cubic Rh3Ti [Pm-3m, #221] / DFT-r2SCAN / mean atomic volume: 13.9 Å³/atom [measured: volume 13.96 Å³/atom (diffraction)]
monoclinic LaSiTe3 [P21/c, #14] / r2SCAN+rVV10 / mean atomic volume: 32.1 Å³/atom
hexagonal Sc4SbTe3 [P63/mmc, #194] / DFT-r2SCAN / mean atomic volume: 25.7 Å³/atom
orthorhombic CrNbB [Pnma, #62] / DFT-r2SCAN / mean atomic volume: 11.4 Å³/atom
monoclinic Fe9Ge [C2/m, #12] / DFT-r2SCAN / mean atomic volume: 11.8 Å³/atom
rhombohedral CuGdO2 [R-3m, #166] / r2SCAN+U+rVV10 / mean atomic volume: 15.9 Å³/atom
monoclinic Zn4Cu2Ba9O14 [C2/m, #12] / DFT-HSE06 / mean atomic volume: 17.8 Å³/atom
orthorhombic Pt2PdMg8 [Immm, #71] / DFT-r2SCAN / mean atomic volume: 18.2 Å³/atom